{"compound": "In4Sb2S9", "space_group": "P-3c1", "method": "r²SCAN+rVV10", "lattice thermal conductivity along a at 300 K by the Boltzmann equation in r2SCAN [W/(m K)]": 1.23, "lattice thermal conductivity along b at 300 K by the Boltzmann equation in r2SCAN [W/(m K)]": 1.23, "lattice thermal conductivity along c at 300 K by the Boltzmann equation in r2SCAN [W/(m K)]": 1.61, "free path beyond which half of the heat is carried at 300 K by the Boltzmann equation in r2SCAN [nm]": 15.7, "mean lattice thermal conductivity with one isotope of each element at 300 K by the Boltzmann equation in r2SCAN [W/(m K)]": 1.37, "share of the heat-carrying phonons' scattering that is by four-phonon collisions at 300 K by the Boltzmann equation in r2SCAN [%]": 9.6}
{"compound": "Bi2Mg4O9", "space_group": "P-3c1", "method": "DFT-r2SCAN", "lattice thermal conductivity along a at 300 K by the Boltzmann equation in r2SCAN [W/(m K)]": 7.49, "lattice thermal conductivity along b at 300 K by the Boltzmann equation in r2SCAN [W/(m K)]": 7.49, "lattice thermal conductivity along c at 300 K by the Boltzmann equation in r2SCAN [W/(m K)]": 9.07, "free path beyond which half of the heat is carried at 300 K by the Boltzmann equation in r2SCAN [nm]": 94.7, "mean lattice thermal conductivity with one isotope of each element at 300 K by the Boltzmann equation in r2SCAN [W/(m K)]": 8.09, "share of the heat-carrying phonons' scattering that is by four-phonon collisions at 300 K by the Boltzmann equation in r2SCAN [%]": 2.9}
{"compound": "La4AgTe3", "space_group": "P2/c", "method": "DFT-r2SCAN", "remark": "without scattering by electrons; metallic, and in good metals electrons carry most of the heat; the lattice part leaves out scattering by electrons, so may be too high", "lattice thermal conductivity along a at 300 K by the Boltzmann equation in r2SCAN [W/(m K)]": 8.19, "lattice thermal conductivity along b at 300 K by the Boltzmann equation in r2SCAN [W/(m K)]": 7.61, "lattice thermal conductivity along c at 300 K by the Boltzmann equation in r2SCAN [W/(m K)]": 7.55, "mean lattice thermal conductivity with one isotope of each element at 300 K by the Boltzmann equation in r2SCAN [W/(m K)]": 7.95, "lattice thermal conductivity in its best direction at 300 K by the Boltzmann equation in r2SCAN [W/(m K)]": 8.40}
{"compound": "FeZrSbO6", "space_group": "No. 149", "method": "DFT-r2SCAN", "remark": "without scattering by spins", "lattice thermal conductivity along a at 300 K by the Boltzmann equation in r2SCAN [W/(m K)]": 11.29, "lattice thermal conductivity along b at 300 K by the Boltzmann equation in r2SCAN [W/(m K)]": 11.29, "lattice thermal conductivity along c at 300 K by the Boltzmann equation in r2SCAN [W/(m K)]": 11.51, "mean lattice thermal conductivity with one isotope of each element at 300 K by the Boltzmann equation in r2SCAN [W/(m K)]": 11.44, "lattice thermal conductivity in its best direction at 300 K by the Boltzmann equation in r2SCAN [W/(m K)]": 11.51}
{"compound": "ordered MgTe0.75S0.25", "space_group": "No. 115", "method": "r²SCAN+rVV10", "lattice thermal conductivity along a at 300 K by the Boltzmann equation in r2SCAN [W/(m K)]": 8.76, "lattice thermal conductivity along b at 300 K by the Boltzmann equation in r2SCAN [W/(m K)]": 8.76, "lattice thermal conductivity along c at 300 K by the Boltzmann equation in r2SCAN [W/(m K)]": 6.17, "free path beyond which half of the heat is carried at 300 K by the Boltzmann equation in r2SCAN [nm]": 78.2, "mean lattice thermal conductivity with one isotope of each element at 300 K by the Boltzmann equation in r2SCAN [W/(m K)]": 8.21, "share of the heat-carrying phonons' scattering that is by four-phonon collisions at 300 K by the Boltzmann equation in r2SCAN [%]": 14.4}
{"compound": "CuGaSeS", "space_group": "No. 24", "method": "DFT-r2SCAN", "lattice thermal conductivity along a at 300 K by the Boltzmann equation in r2SCAN [W/(m K)]": 6.92, "lattice thermal conductivity along b at 300 K by the Boltzmann equation in r2SCAN [W/(m K)]": 7.27, "lattice thermal conductivity along c at 300 K by the Boltzmann equation in r2SCAN [W/(m K)]": 7.16, "free path beyond which half of the heat is carried at 300 K by the Boltzmann equation in r2SCAN [nm]": 175.0, "mean lattice thermal conductivity with one isotope of each element at 300 K by the Boltzmann equation in r2SCAN [W/(m K)]": 7.17, "share of the heat-carrying phonons' scattering that is by four-phonon collisions at 300 K by the Boltzmann equation in r2SCAN [%]": 12.7}
{"compound": "Cu2Al2TeS3", "space_group": "No. 5", "method": "DFT-r2SCAN", "lattice thermal conductivity along a at 300 K by the Boltzmann equation in r2SCAN [W/(m K)]": 6.32, "lattice thermal conductivity along b at 300 K by the Boltzmann equation in r2SCAN [W/(m K)]": 5.01, "lattice thermal conductivity along c at 300 K by the Boltzmann equation in r2SCAN [W/(m K)]": 5.92, "free path beyond which half of the heat is carried at 300 K by the Boltzmann equation in r2SCAN [nm]": 167.6, "mean lattice thermal conductivity with one isotope of each element at 300 K by the Boltzmann equation in r2SCAN [W/(m K)]": 5.78, "share of the heat-carrying phonons' scattering that is by four-phonon collisions at 300 K by the Boltzmann equation in r2SCAN [%]": 12.6}
{"compound": "CuGaSnS4", "space_group": "I-4", "method": "DFT-r2SCAN", "lattice thermal conductivity along a at 300 K by the Boltzmann equation in r2SCAN [W/(m K)]": 9.02, "lattice thermal conductivity along b at 300 K by the Boltzmann equation in r2SCAN [W/(m K)]": 9.02, "lattice thermal conductivity along c at 300 K by the Boltzmann equation in r2SCAN [W/(m K)]": 12.05, "free path beyond which half of the heat is carried at 300 K by the Boltzmann equation in r2SCAN [nm]": 145.8, "mean lattice thermal conductivity with one isotope of each element at 300 K by the Boltzmann equation in r2SCAN [W/(m K)]": 10.27, "share of the heat-carrying phonons' scattering that is by four-phonon collisions at 300 K by the Boltzmann equation in r2SCAN [%]": 16.6}
{"compound": "Y2HfO5", "space_group": "No. 63", "method": "DFT-r2SCAN", "lattice thermal conductivity along a at 300 K by the Boltzmann equation in r2SCAN [W/(m K)]": 11.30, "lattice thermal conductivity along b at 300 K by the Boltzmann equation in r2SCAN [W/(m K)]": 7.32, "lattice thermal conductivity along c at 300 K by the Boltzmann equation in r2SCAN [W/(m K)]": 11.71, "free path beyond which half of the heat is carried at 300 K by the Boltzmann equation in r2SCAN [nm]": 54.1, "mean lattice thermal conductivity with one isotope of each element at 300 K by the Boltzmann equation in r2SCAN [W/(m K)]": 10.13, "share of the heat-carrying phonons' scattering that is by four-phonon collisions at 300 K by the Boltzmann equation in r2SCAN [%]": 5.6}
{"compound": "K3AlTe3", "space_group": "P21/c", "method": "DFT-r2SCAN", "lattice thermal conductivity along a at 300 K by the Boltzmann equation in r2SCAN [W/(m K)]": 0.42, "lattice thermal conductivity along b at 300 K by the Boltzmann equation in r2SCAN [W/(m K)]": 0.36, "lattice thermal conductivity along c at 300 K by the Boltzmann equation in r2SCAN [W/(m K)]": 0.35, "free path beyond which half of the heat is carried at 300 K by the Boltzmann equation in r2SCAN [nm]": 14.6, "mean lattice thermal conductivity with one isotope of each element at 300 K by the Boltzmann equation in r2SCAN [W/(m K)]": 0.38, "share of the heat-carrying phonons' scattering that is by four-phonon collisions at 300 K by the Boltzmann equation in r2SCAN [%]": 10.5}
{"compound": "half-Heusler ThRhSb", "method": "DFT-r2SCAN", "lattice thermal conductivity along a at 300 K by the Boltzmann equation in r2SCAN [W/(m K)]": 3.80, "lattice thermal conductivity along b at 300 K by the Boltzmann equation in r2SCAN [W/(m K)]": 3.80, "lattice thermal conductivity along c at 300 K by the Boltzmann equation in r2SCAN [W/(m K)]": 3.80, "free path beyond which half of the heat is carried at 300 K by the Boltzmann equation in r2SCAN [nm]": 17.8, "mean lattice thermal conductivity with one isotope of each element at 300 K by the Boltzmann equation in r2SCAN [W/(m K)]": 3.80, "share of the heat-carrying phonons' scattering that is by four-phonon collisions at 300 K by the Boltzmann equation in r2SCAN [%]": 13.5}
{"compound": "CaFe2O4-type SrIn2O4", "method": "DFT-r2SCAN", "lattice thermal conductivity along a at 300 K by the Boltzmann equation in r2SCAN [W/(m K)]": 5.64, "lattice thermal conductivity along b at 300 K by the Boltzmann equation in r2SCAN [W/(m K)]": 10.52, "lattice thermal conductivity along c at 300 K by the Boltzmann equation in r2SCAN [W/(m K)]": 5.18, "free path beyond which half of the heat is carried at 300 K by the Boltzmann equation in r2SCAN [nm]": 34.2, "mean lattice thermal conductivity with one isotope of each element at 300 K by the Boltzmann equation in r2SCAN [W/(m K)]": 7.15, "share of the heat-carrying phonons' scattering that is by four-phonon collisions at 300 K by the Boltzmann equation in r2SCAN [%]": 4.4}
{"compound": "InGeS3", "space_group": "No. 162", "method": "r²SCAN+rVV10", "lattice thermal conductivity along a at 300 K by the Boltzmann equation in r2SCAN [W/(m K)]": 7.15, "lattice thermal conductivity along b at 300 K by the Boltzmann equation in r2SCAN [W/(m K)]": 7.15, "lattice thermal conductivity along c at 300 K by the Boltzmann equation in r2SCAN [W/(m K)]": 1.91, "free path beyond which half of the heat is carried at 300 K by the Boltzmann equation in r2SCAN [nm]": 66.0, "mean lattice thermal conductivity with one isotope of each element at 300 K by the Boltzmann equation in r2SCAN [W/(m K)]": 5.44, "share of the heat-carrying phonons' scattering that is by four-phonon collisions at 300 K by the Boltzmann equation in r2SCAN [%]": 6.4}
{"compound": "InGeAs", "space_group": "No. 44", "method": "r²SCAN+rVV10", "remark": "without scattering by electrons", "lattice thermal conductivity along a at 300 K by the Boltzmann equation in r2SCAN [W/(m K)]": 17.43, "lattice thermal conductivity along b at 300 K by the Boltzmann equation in r2SCAN [W/(m K)]": 14.05, "lattice thermal conductivity along c at 300 K by the Boltzmann equation in r2SCAN [W/(m K)]": 15.47, "mean lattice thermal conductivity with one isotope of each element at 300 K by the Boltzmann equation in r2SCAN [W/(m K)]": 15.85, "lattice thermal conductivity in its best direction at 300 K by the Boltzmann equation in r2SCAN [W/(m K)]": 17.43}
{"compound": "SnSi2O6", "space_group": "No. 15", "method": "DFT-r2SCAN", "lattice thermal conductivity along a at 300 K by the Boltzmann equation in r2SCAN [W/(m K)]": 11.16, "lattice thermal conductivity along b at 300 K by the Boltzmann equation in r2SCAN [W/(m K)]": 12.21, "lattice thermal conductivity along c at 300 K by the Boltzmann equation in r2SCAN [W/(m K)]": 16.34, "free path beyond which half of the heat is carried at 300 K by the Boltzmann equation in r2SCAN [nm]": 76.2, "mean lattice thermal conductivity with one isotope of each element at 300 K by the Boltzmann equation in r2SCAN [W/(m K)]": 13.06, "share of the heat-carrying phonons' scattering that is by four-phonon collisions at 300 K by the Boltzmann equation in r2SCAN [%]": 8.0}
{"compound": "Ca3PbSe4", "space_group": "No. 47", "method": "DFT-r2SCAN", "lattice thermal conductivity along a at 300 K by the Boltzmann equation in r2SCAN [W/(m K)]": 3.76, "lattice thermal conductivity along b at 300 K by the Boltzmann equation in r2SCAN [W/(m K)]": 4.74, "lattice thermal conductivity along c at 300 K by the Boltzmann equation in r2SCAN [W/(m K)]": 3.22, "free path beyond which half of the heat is carried at 300 K by the Boltzmann equation in r2SCAN [nm]": 28.3, "mean lattice thermal conductivity with one isotope of each element at 300 K by the Boltzmann equation in r2SCAN [W/(m K)]": 3.99, "share of the heat-carrying phonons' scattering that is by four-phonon collisions at 300 K by the Boltzmann equation in r2SCAN [%]": 12.0}
{"compound": "ScAsS3", "space_group": "No. 11", "method": "r²SCAN+D4", "lattice thermal conductivity along a at 300 K by the Boltzmann equation in r2SCAN [W/(m K)]": 5.83, "lattice thermal conductivity along b at 300 K by the Boltzmann equation in r2SCAN [W/(m K)]": 9.79, "lattice thermal conductivity along c at 300 K by the Boltzmann equation in r2SCAN [W/(m K)]": 1.36, "share of the heat-carrying phonons' scattering that is by four-phonon collisions at 300 K by the Boltzmann equation in r2SCAN [%]": 3.6, "free path beyond which half of the heat is carried at 300 K by the Boltzmann equation in r2SCAN [nm]": 55.0, "mean lattice thermal conductivity with one isotope of each element at 300 K by the Boltzmann equation in r2SCAN [W/(m K)]": 5.67}
{"compound": "ZnTe", "method": "DFT-r2SCAN", "lattice thermal conductivity along a at 300 K by the Boltzmann equation in r2SCAN [W/(m K)]": 18.97, "lattice thermal conductivity along b at 300 K by the Boltzmann equation in r2SCAN [W/(m K)]": 18.97, "lattice thermal conductivity along c at 300 K by the Boltzmann equation in r2SCAN [W/(m K)]": 18.97, "free path beyond which half of the heat is carried at 300 K by the Boltzmann equation in r2SCAN [nm]": 459.8, "mean lattice thermal conductivity with one isotope of each element at 300 K by the Boltzmann equation in r2SCAN [W/(m K)]": 19.78, "share of the heat-carrying phonons' scattering that is by four-phonon collisions in r2SCAN at 300 K [%]": 23.3, "measured": "thermal conductivity 18 W/(m K) (300 K), thermal conductivity 18 W/(m K) (cubic, 300 K)"}
{"compound": "MgBe3Te4", "space_group": "No. 215", "method": "DFT-r2SCAN", "lattice thermal conductivity along a at 300 K by the Boltzmann equation in r2SCAN [W/(m K)]": 19.55, "lattice thermal conductivity along b at 300 K by the Boltzmann equation in r2SCAN [W/(m K)]": 19.55, "lattice thermal conductivity along c at 300 K by the Boltzmann equation in r2SCAN [W/(m K)]": 19.55, "free path beyond which half of the heat is carried at 300 K by the Boltzmann equation in r2SCAN [nm]": 86.0, "mean lattice thermal conductivity with one isotope of each element at 300 K by the Boltzmann equation in r2SCAN [W/(m K)]": 22.11, "share of the heat-carrying phonons' scattering that is by four-phonon collisions at 300 K by the Boltzmann equation in r2SCAN [%]": 8.9}
{"compound": "Sr6ScGa(BO3)6", "space_group": "No. 148", "method": "DFT-r2SCAN", "lattice thermal conductivity along a at 300 K by the Boltzmann equation in r2SCAN [W/(m K)]": 2.39, "lattice thermal conductivity along b at 300 K by the Boltzmann equation in r2SCAN [W/(m K)]": 2.39, "lattice thermal conductivity along c at 300 K by the Boltzmann equation in r2SCAN [W/(m K)]": 3.21, "free path beyond which half of the heat is carried at 300 K by the Boltzmann equation in r2SCAN [nm]": 26.8, "mean lattice thermal conductivity with one isotope of each element at 300 K by the Boltzmann equation in r2SCAN [W/(m K)]": 2.68, "share of the heat-carrying phonons' scattering that is by four-phonon collisions at 300 K by the Boltzmann equation in r2SCAN [%]": 6.5}
{"compound": "MgMnTe2", "space_group": "No. 115", "method": "DFT-r2SCAN", "remark": "without scattering by spins", "lattice thermal conductivity along a at 300 K by the Boltzmann equation in r2SCAN [W/(m K)]": 12.23, "lattice thermal conductivity along b at 300 K by the Boltzmann equation in r2SCAN [W/(m K)]": 12.23, "lattice thermal conductivity along c at 300 K by the Boltzmann equation in r2SCAN [W/(m K)]": 13.14, "mean lattice thermal conductivity with one isotope of each element at 300 K by the Boltzmann equation in r2SCAN [W/(m K)]": 12.93, "lattice thermal conductivity in its best direction at 300 K by the Boltzmann equation in r2SCAN [W/(m K)]": 13.14}
{"compound": "chalcopyrite CuAlS2", "method": "DFT-r2SCAN", "lattice thermal conductivity along a at 300 K by the Boltzmann equation in r2SCAN [W/(m K)]": 7.13, "lattice thermal conductivity along b at 300 K by the Boltzmann equation in r2SCAN [W/(m K)]": 7.13, "lattice thermal conductivity along c at 300 K by the Boltzmann equation in r2SCAN [W/(m K)]": 6.90, "free path beyond which half of the heat is carried at 300 K by the Boltzmann equation in r2SCAN [nm]": 318.9, "mean lattice thermal conductivity with one isotope of each element at 300 K by the Boltzmann equation in r2SCAN [W/(m K)]": 7.08, "share of the heat-carrying phonons' scattering that is by four-phonon collisions in r2SCAN at 300 K [%]": 14.2}
{"compound": "chalcopyrite ZnSiAs2", "method": "DFT-r2SCAN", "lattice thermal conductivity along a at 300 K by the Boltzmann equation in r2SCAN [W/(m K)]": 22.56, "lattice thermal conductivity along b at 300 K by the Boltzmann equation in r2SCAN [W/(m K)]": 22.56, "lattice thermal conductivity along c at 300 K by the Boltzmann equation in r2SCAN [W/(m K)]": 20.90, "free path beyond which half of the heat is carried at 300 K by the Boltzmann equation in r2SCAN [nm]": 255.8, "mean lattice thermal conductivity with one isotope of each element at 300 K by the Boltzmann equation in r2SCAN [W/(m K)]": 22.89, "share of the heat-carrying phonons' scattering that is by four-phonon collisions at 300 K by the Boltzmann equation in r2SCAN [%]": 10.0, "measured": "thermal conductivity 14 W/(m K) (300 K)"}
{"compound": "HfSnO4", "space_group": "Cmmm", "method": "DFT-r2SCAN", "lattice thermal conductivity along a at 300 K by the Boltzmann equation in r2SCAN [W/(m K)]": 25.27, "lattice thermal conductivity along b at 300 K by the Boltzmann equation in r2SCAN [W/(m K)]": 26.92, "lattice thermal conductivity along c at 300 K by the Boltzmann equation in r2SCAN [W/(m K)]": 46.49, "free path beyond which half of the heat is carried at 300 K by the Boltzmann equation in r2SCAN [nm]": 75.0, "mean lattice thermal conductivity with one isotope of each element at 300 K by the Boltzmann equation in r2SCAN [W/(m K)]": 33.52, "share of the heat-carrying phonons' scattering that is by four-phonon collisions at 300 K by the Boltzmann equation in r2SCAN [%]": 3.7}
{"compound": "Ca2AsCl", "space_group": "No. 166", "method": "r²SCAN+rVV10", "lattice thermal conductivity along a at 300 K by the Boltzmann equation in r2SCAN [W/(m K)]": 1.76, "lattice thermal conductivity along b at 300 K by the Boltzmann equation in r2SCAN [W/(m K)]": 1.76, "lattice thermal conductivity along c at 300 K by the Boltzmann equation in r2SCAN [W/(m K)]": 1.23, "free path beyond which half of the heat is carried at 300 K by the Boltzmann equation in r2SCAN [nm]": 5.0, "mean lattice thermal conductivity with one isotope of each element at 300 K by the Boltzmann equation in r2SCAN [W/(m K)]": 1.60, "share of the heat-carrying phonons' scattering that is by four-phonon collisions at 300 K by the Boltzmann equation in r2SCAN [%]": 22.0}
{"compound": "La2WN3", "space_group": "No. 71", "method": "DFT-r2SCAN", "remark": "without scattering by electrons; metallic, and in good metals electrons carry most of the heat; the lattice part leaves out scattering by electrons, so may be too high", "lattice thermal conductivity along a at 300 K by the Boltzmann equation in r2SCAN [W/(m K)]": 10.89, "lattice thermal conductivity along b at 300 K by the Boltzmann equation in r2SCAN [W/(m K)]": 6.16, "lattice thermal conductivity along c at 300 K by the Boltzmann equation in r2SCAN [W/(m K)]": 4.32, "mean lattice thermal conductivity with one isotope of each element at 300 K by the Boltzmann equation in r2SCAN [W/(m K)]": 7.13, "lattice thermal conductivity in its best direction at 300 K by the Boltzmann equation in r2SCAN [W/(m K)]": 10.89}
{"compound": "BiMn2O6", "space_group": "P-31m", "method": "DFT-r2SCAN", "remark": "without scattering by electrons or spins; metallic, and in good metals electrons carry most of the heat; the lattice part leaves out scattering by electrons, so may be too high", "lattice thermal conductivity along a at 300 K by the Boltzmann equation in r2SCAN [W/(m K)]": 9.93, "lattice thermal conductivity along b at 300 K by the Boltzmann equation in r2SCAN [W/(m K)]": 9.93, "lattice thermal conductivity along c at 300 K by the Boltzmann equation in r2SCAN [W/(m K)]": 6.46, "mean lattice thermal conductivity with one isotope of each element at 300 K by the Boltzmann equation in r2SCAN [W/(m K)]": 8.78, "lattice thermal conductivity in its best direction at 300 K by the Boltzmann equation in r2SCAN [W/(m K)]": 9.93}
{"compound": "GaAlSb2", "space_group": "R3m", "method": "r²SCAN+rVV10", "lattice thermal conductivity along a at 300 K by the Boltzmann equation in r2SCAN [W/(m K)]": 41.18, "lattice thermal conductivity along b at 300 K by the Boltzmann equation in r2SCAN [W/(m K)]": 41.18, "lattice thermal conductivity along c at 300 K by the Boltzmann equation in r2SCAN [W/(m K)]": 38.12, "free path beyond which half of the heat is carried at 300 K by the Boltzmann equation in r2SCAN [nm]": 821.7, "mean lattice thermal conductivity with one isotope of each element at 300 K by the Boltzmann equation in r2SCAN [W/(m K)]": 41.03, "share of the heat-carrying phonons' scattering that is by four-phonon collisions at 300 K by the Boltzmann equation in r2SCAN [%]": 18.9}
{"compound": "Pb2O3", "space_group": "No. 14", "method": "DFT-r2SCAN", "lattice thermal conductivity along a at 300 K by the Boltzmann equation in r2SCAN [W/(m K)]": 1.79, "lattice thermal conductivity along b at 300 K by the Boltzmann equation in r2SCAN [W/(m K)]": 2.14, "lattice thermal conductivity along c at 300 K by the Boltzmann equation in r2SCAN [W/(m K)]": 2.06, "free path beyond which half of the heat is carried at 300 K by the Boltzmann equation in r2SCAN [nm]": 17.4, "mean lattice thermal conductivity with one isotope of each element at 300 K by the Boltzmann equation in r2SCAN [W/(m K)]": 1.99, "share of the heat-carrying phonons' scattering that is by four-phonon collisions at 300 K by the Boltzmann equation in r2SCAN [%]": 8.5}
{"compound": "ordered Mg0.2Zn0.8O", "space_group": "No. 156", "method": "DFT-r2SCAN", "lattice thermal conductivity along a at 300 K by the Boltzmann equation in r2SCAN [W/(m K)]": 35.78, "lattice thermal conductivity along b at 300 K by the Boltzmann equation in r2SCAN [W/(m K)]": 35.78, "lattice thermal conductivity along c at 300 K by the Boltzmann equation in r2SCAN [W/(m K)]": 19.00, "free path beyond which half of the heat is carried at 300 K by the Boltzmann equation in r2SCAN [nm]": 76.7, "mean lattice thermal conductivity with one isotope of each element at 300 K by the Boltzmann equation in r2SCAN [W/(m K)]": 33.07, "share of the heat-carrying phonons' scattering that is by four-phonon collisions at 300 K by the Boltzmann equation in r2SCAN [%]": 9.1}
{"compound": "β-Sr2SiO4", "space_group": "P21/c", "method": "DFT-r2SCAN", "lattice thermal conductivity along a at 300 K by the Boltzmann equation in r2SCAN [W/(m K)]": 1.63, "lattice thermal conductivity along b at 300 K by the Boltzmann equation in r2SCAN [W/(m K)]": 2.28, "lattice thermal conductivity along c at 300 K by the Boltzmann equation in r2SCAN [W/(m K)]": 1.58, "free path beyond which half of the heat is carried at 300 K by the Boltzmann equation in r2SCAN [nm]": 13.8, "mean lattice thermal conductivity with one isotope of each element at 300 K by the Boltzmann equation in r2SCAN [W/(m K)]": 1.81, "share of the heat-carrying phonons' scattering that is by four-phonon collisions at 300 K by the Boltzmann equation in r2SCAN [%]": 13.0}
{"compound": "ordered MoTe0.5S1.5", "space_group": "No. 156", "method": "r²SCAN+rVV10", "lattice thermal conductivity along a at 300 K by the Boltzmann equation in r2SCAN [W/(m K)]": 58.60, "lattice thermal conductivity along b at 300 K by the Boltzmann equation in r2SCAN [W/(m K)]": 58.60, "lattice thermal conductivity along c at 300 K by the Boltzmann equation in r2SCAN [W/(m K)]": 1.27, "free path beyond which half of the heat is carried at 300 K by the Boltzmann equation in r2SCAN [nm]": 123.6, "mean lattice thermal conductivity with one isotope of each element at 300 K by the Boltzmann equation in r2SCAN [W/(m K)]": 45.05, "share of the heat-carrying phonons' scattering that is by four-phonon collisions at 300 K by the Boltzmann equation in r2SCAN [%]": 2.2}